First-principles data

GGA-PBEsol run on L12 Ni3Co, under biaxial strain of +2.4% in the (001) plane finished: density of states within about 0.2 eV of the Fermi level = 1.543 states/eV per atom, mean Fermi velocity = 2.161 10⁵ m/s, spin polarisation near the Fermi level = -79.47 %, largest spin moment on one atom = 1.730 μB, energy relative to the unstrained cell = 10.46 meV/atom, mean in-plane stress, positive in tension = 6.016 GPa; vs measured: unstrained Ni3Co (alloy, Fm-3m): ordered moment 1.9 μB (for Co, neutron diffuse scattering)